the Ba3In2O5Cl2(001) surface [I4/mmm] was studied in r2SCAN+rVV10, where its depth of the valence band maximum below the vacuum level in semilocal DFT equals 5.61 eV and its semi-local DFT electron affinity (EA) equals 3.37 eV.
Within r2SCAN+rVV10, the Zn2P2S6(001) surface [C2/m] is found to have a depth of the valence band maximum below the vacuum level in semilocal DFT of 6.32 eV and a semi-local DFT electron affinity (EA) of 3.81 eV.
Within r2SCAN+rVV10, the (010) surface of TiOBr2 [Imm2] is found to have a depth of the valence band maximum below the vacuum level in semilocal DFT of 7.09 eV and a semi-local DFT electron affinity (EA) of 5.41 eV.
Within r2SCAN+rVV10, the BaGeO3(11-23) surface [R-3] is found to have a depth of the valence band maximum below the vacuum level in semilocal DFT of 6.63 eV and a semi-local DFT electron affinity (EA) of 2.76 eV.
Within r2SCAN+rVV10, the ThZr2Ir3Sb3(100) surface [Imm2] is found to have a depth of the valence band maximum below the vacuum level in semilocal DFT of 4.18 eV and a semi-local DFT electron affinity (EA) of 2.73 eV.
Within r2SCAN+rVV10, the LiMgInF6(11-20) surface [P321] (against: InP) is found to have a depth of the valence band maximum below the vacuum level in semilocal DFT of 10.10 eV and a semi-local DFT electron affinity (EA) of 3.86 eV.
Within r2SCAN+rVV10, the PbSiO4(100) surface [I41/amd] is found to have a depth of the valence band maximum below the vacuum level in semilocal DFT of 8.22 eV and a semi-local DFT electron affinity (EA) of 7.24 eV.
the half-Heusler HfIrSb(110) surface was studied in r2SCAN+rVV10, where its depth of the valence band maximum below the vacuum level in semilocal DFT equals 4.46 eV and its semi-local DFT electron affinity (EA) equals 3.06 eV.
the ZnPdF6(01-12) surface [R-3] was studied in r2SCAN+rVV10, where its depth of the valence band maximum below the vacuum level in semilocal DFT equals 9.66 eV and its semi-local DFT electron affinity (EA) equals 7.46 eV.
The (100) surface of TlAlSi2As4 [Ima2] (atoms: as cut) was studied in r2SCAN+rVV10, where its depth of the valence band maximum below the vacuum level in semilocal DFT equals 4.00 eV and its semi-local DFT electron affinity (EA) equals 2.96 eV.
The (010) surface of PbBiO2Br [Cmcm] was studied in r2SCAN+rVV10, where its depth of the valence band maximum below the vacuum level in semilocal DFT equals 6.66 eV and its semi-local DFT electron affinity (EA) equals 4.41 eV.
the TlGaF6(01-12) surface [R-3] (atoms: as cut) was studied in r2SCAN+rVV10, where its depth of the valence band maximum below the vacuum level in semilocal DFT equals 11.18 eV and its semi-local DFT electron affinity (EA) equals 7.82 eV.
the Li3TcO5(001) surface [P-1] was studied in r2SCAN+rVV10, where its depth of the valence band maximum below the vacuum level in semilocal DFT equals 6.76 eV and its semi-local DFT electron affinity (EA) equals 4.91 eV.
The (001) surface of TlPb2O2Br [P4/nmm] was studied in r2SCAN+rVV10, where its depth of the valence band maximum below the vacuum level in semilocal DFT equals 3.49 eV and its semi-local DFT electron affinity (EA) equals 2.43 eV.
Within r2SCAN+rVV10, the (0001) surface of Li2PbZn3Cl12 [P-31m] is found to have a depth of the valence band maximum below the vacuum level in semilocal DFT of 8.31 eV and a semi-local DFT electron affinity (EA) of 6.39 eV.
Within r2SCAN+rVV10, the (001) surface of Be2InF7 [P21] (against: InP) is found to have a depth of the valence band maximum below the vacuum level in semilocal DFT of 10.70 eV and a semi-local DFT electron affinity (EA) of 3.88 eV.
The (001) surface of SnGeS4 [C2/m] was studied in r2SCAN+rVV10, where its depth of the valence band maximum below the vacuum level in semilocal DFT equals 6.65 eV and its semi-local DFT electron affinity (EA) equals 5.31 eV.
Within r2SCAN+rVV10, the ilmenite-type CaSnO3(0001) surface (against: InP) is found to have a depth of the valence band maximum below the vacuum level in semilocal DFT of 4.46 eV and a semi-local DFT electron affinity (EA) of 0.67 eV. Experimentally, CaSnO3 (Pnma) has an ionisation energy of 8.305 eV (film, 12 nm, in situ UPS).
Within r2SCAN+rVV10, the (001) surface of ZrSn5S12 [P2/m] is found to have a depth of the valence band maximum below the vacuum level in semilocal DFT of 6.54 eV and a semi-local DFT electron affinity (EA) of 5.67 eV.
the Na2ZrBr6(0001) surface [R-3] (against: CdTe) was studied in r2SCAN+rVV10, where its depth of the valence band maximum below the vacuum level in semilocal DFT equals 7.46 eV and its semi-local DFT electron affinity (EA) equals 4.36 eV.
Within r2SCAN+rVV10, the CuThNTe(102) surface [P4/nmm] is found to have a depth of the valence band maximum below the vacuum level in semilocal DFT of 4.02 eV and a semi-local DFT electron affinity (EA) of 2.79 eV.
The (110) surface of half-Heusler HfRhSb [F-43m] was studied in r2SCAN+rVV10, where its depth of the valence band maximum below the vacuum level in semilocal DFT equals 4.34 eV and its semi-local DFT electron affinity (EA) equals 3.10 eV.
Within r2SCAN+rVV10, the Zn2ZrTiN4(010) surface [Pm] is found to have a depth of the valence band maximum below the vacuum level in semilocal DFT of 4.29 eV and a semi-local DFT electron affinity (EA) of 2.54 eV.
Within r2SCAN+rVV10, the (11-20) surface of NbIO6 [R-3] is found to have a depth of the valence band maximum below the vacuum level in semilocal DFT of 8.45 eV and a semi-local DFT electron affinity (EA) of 6.23 eV.